Compound	Space group	Case	Method	Result	expt.
Sr2Rh3Ir2B4	Fmmm	-	GGA-PBEsol	volume per atom 14.1 Å³/atom	-
Mg5Sb2Te2	R-3m	-	optB86b-vdW	ρ_calc 4.35 g/cm³; energy relative to the most stable decomposition products 35 meV per atom	-
HfOSe	P4/nmm	temperature: 300	PET-OMat, anharmonic (SCPH), on a structure that the potential relaxed and DFT didn't	lowest static phonon frequency in the supercell at 300 K (SCPH, machine-learned potential) 54 cm-1; lowest static phonon frequency among unit-cell-doubling modes at 300 K from SCPH using a machine-learning interatomic potential 58 cm-1; anharmonicity measure σ^A at 300 K (SCPH, MLIP) 0.20; F_vib(300 K, SCPH, MLIP) 4.2 meV per atom; onset temperature of phonon stability (SCPH, ML potential) 0.0 K	-
hexagonal LaCl3	P63/m	-	r2SCAN, of the electrons alone, at long wavelengths	Δn 0.077; real part of the refractive index 1.898	refractive index 1.9 (at 335 nm, at emission peak wavelength)
Na2AuAs	Cmcm	-	HSE06 hybrid DFT	calculated band gap 0.79 eV	-
dolomite-type BaTi(BO3)2	-	-	GGA-PBEsol	ρ_calc 4.23 g/cm³	-
matlockite-type PbIF	-	-	r2SCAN, of the electrons alone, at long wavelengths	Δn 0.373; real part of the refractive index 2.340	-
NaCaSbO4	Pmc21	-	HSE06 hybrid DFT	calculated E_g^dir 3.96 eV	-
Y2GeI2	R-3m	-	r2SCAN+rVV10	electron effective mass m* 0.39 m_e	-
Sn2IF3	Cmcm	-	r2SCAN+rVV10	volume per atom 22.0 Å³/atom	volume 22.97 Å³/atom (diffraction)
CaClF3	Amm2	-	r2SCAN meta-GGA	ρ_calc 2.55 g/cm³; energy relative to the most stable decomposition products 132 meV per atom; cohesive energy (E_coh) 3.81 eV per atom	-
Sc6Pb5	Ibam	-	r2SCAN meta-GGA	volume per atom 24.6 Å³/atom	-